Calculated properties

DFT-PBE run on CsBaBi in Pnma finished: mean atomic volume = 51.7 A^3/atom
r²SCAN+rVV10 run on Li2AuCl3 in R-3m finished: magnetic moment per atom = 0.00 μ_B/atom
DFT-r2SCAN run on KMgNiF7 in P-1 finished: E_form = -2.64 eV/atom
DFT-r2SCAN run on TlCo2ScSe4 in P-3m1 finished: largest atom-resolved magnetic moment = 2.30 μB, magnetic polarization J = 0.00 T, magnetic energy difference ΔE = E_other − E_FM (lowest-energy other order) = -102 meV per magnetic atom
DFT-HSE06 run on B2O3 in I-42d finished: calculated energy gap = 7.44 eV [experimental value: B2O3 (α, hexagonal, P3121): band gap = 9.0 eV]
DFT-r2SCAN run on BaCo2F6 in Pmmn finished: E_form = -2.87 eV/atom
r²SCAN+D4 run on GaSe3S3Cl3 in C2/m finished: mean atomic volume = 29.8 A^3/atom
DFT-r2SCAN run on Ti2CuP in P21/m finished: E_form = -0.77 eV/atom
r²SCAN+U run on Co5Al3O12 in C2/m finished: E_form = -1.92 eV/atom
DFT-PBE run on RbLaO2 in R-3m finished: magnetic moment per atom = 0.00 μ_B/atom
r²SCAN+rVV10 run on Pd3As5Br21 in P-1 finished: E_form = -0.43 eV/atom
r²SCAN+rVV10 run on BaBe2P2 in I4/mmm finished: mean atomic volume = 17.9 A^3/atom
DFT-HSE06 run on BiMnS2I in R3m finished: spin-alignment-induced bandgap narrowing in HSE06 = 0.15 eV, E_g (HSE06, FM) = 1.61 eV
DFT-r2SCAN run on CaLa2Cu2O6 in I4/mmm finished: E_form = -2.55 eV/atom
DFT-r2SCAN run on PtUO4 in P21/c finished: modulus of elasticity in shear = 42 GPa, Young's modulus E = 113 GPa
HSEsol run on PtS in P42/mmc finished: mean atomic volume = 18.2 A^3/atom [experimental value: volume = 18.36 Å³/atom (diffraction)]
DFT-r2SCAN run on LaCo3 in P63/mmc finished: magnetic moment per atom = 0.00 μ_B/atom
DFT-r2SCAN run on Ca3SiN3 in R-3 finished: mean atomic volume = 15.3 A^3/atom
r²SCAN+U run on LiNd3YbNiO8 in C2 finished: E_form = -2.99 eV/atom
DFT-r2SCAN run on BaAgP7 in P-1 finished: E_form = -0.35 eV/atom
DFT-PBE run on BaLaRh in P-3m1 finished: E_form = -0.32 eV/atom
DFT-r2SCAN run on NiIr2 in P4/mmm finished: modulus of elasticity in shear = 162 GPa, Young's modulus E = 417 GPa
r²SCAN+U run on Na2Fe2MoO5 in P-1 finished: mean atomic volume = 11.1 A^3/atom
DFT-HSE06 run on MgAs4 in P41212 finished: calculated minimum direct band gap = 1.50 eV
DFT-PBE run on K2TcF6 in P-3m1 finished: μ_0M (PBE) = 0.00 T
DFT-HSE06 run on Cs2Ba4I9 in P-1 finished: calculated energy gap = 0.38 eV
DFT-r2SCAN run on Ni6Zn2CN in P4/mmm finished: mean atomic volume = 10.4 A^3/atom
DFT-r2SCAN run on UPdSn in P63mc finished: largest atom-resolved magnetic moment = 2.27 μB, magnetic polarization J = 0.00 T, absolute DOS spin polarization at E_F = 0.0 %, magnetic energy difference ΔE = E_other − E_FM (lowest-energy other order) = -52 meV per magnetic atom [experimental value: ordered moment = 2 μB (GaGeLi type, for U, approximate value)]
DFT-r2SCAN run on Sr3Yb2F10 in I4/mmm finished: magnetic moment per atom = 0.00 μ_B/atom
r²SCAN+rVV10 run on Ba2BeP2 in Pnma finished: mean atomic volume = 27.0 A^3/atom
r²SCAN+rVV10 run on CuScSiSe4 in I-4 finished: bulk modulus B_0 = 44 GPa
r²SCAN+rVV10 run on Li4CuO2F3 in C2/m finished: magnetic moment per atom = 0.00 μ_B/atom